Calculated properties

[PBEsol] Mg2GeSe4 (space group Pnma): lattice parameter a = 13.419 angstrom, b-axis lattice constant = 7.824 angstrom, lattice parameter c = 6.309 angstrom
[AM05] lutetium nickel borocarbide (LuNi2B2C) (space group I4/mmm): total magnetic moment per atom = 0.00 μB/atom
[HSE06] Zn2PN3 (space group Cmc21): lattice parameter a = 9.355 angstrom, b-axis lattice constant = 5.460 angstrom, lattice parameter c = 4.923 angstrom [measured: a = 9.378, b = 5.477, c = 4.924 Å (powder X-ray diffraction, on the paper's own axes)]
[LDA] Ni3Ce7 (space group P63mc) (remark: it relaxed far from the starting structure): Ce spin moment = 0.00 μ_B
[r2SCANh] RTP (rubidium titanyl phosphate): single-crystal elastic constant C33 = 175 GPa, single-crystal elastic constant C44 = 59.1 GPa, single-crystal elastic constant C66 = 49.6 GPa
[rev-vdW-DF2] CsYHgSe3 (space group Cmcm): lattice parameter a = 4.244 angstrom, b-axis lattice constant = 15.829 angstrom, lattice parameter c = 11.028 angstrom [measured: a = 4.223, b = 15.839, c = 10.997 Å (153 K, diffraction, on the paper's own axes)]
[PBE] α-magnesium bismuthide (space group P-3m1): lattice parameter a = 4.713 angstrom, lattice parameter c = 7.444 angstrom [measured: a = 4.675, c = 7.416 Å (La2O3 type, low-temperature alpha form)]
[RPBE] fluorapatite (calcium fluoride phosphate): calculated energy band gap = 5.52 eV
[HSE06, changed by as much as spin-orbit coupling changes the semilocal one] fluorite cadmium fluoride, on the r2SCAN structure: calculated energy band gap = 5.20 eV [measured: band gap = 8.0 eV (approximate)]
[optB88-vdW] trigonal magnesium antimonide: volume per atom = 26.4 A^3/atom [measured: volume = 26.18 Å³/atom (diffraction)]
[rVV10] tenorite (cupric oxide): ΔEf = -0.74 eV per atom [measured: formation enthalpy = -157.3 kJ/mol (monoclinic)]
[MS2] tetrahydroxydiboron (H4B2O4) (space group P21/c): ΔEf = -1.36 eV per atom [measured: H4B2O4 (phase not stated): formation enthalpy = -335.6 kcal/mol (single crystal, 298 K, reaction calorimetry)]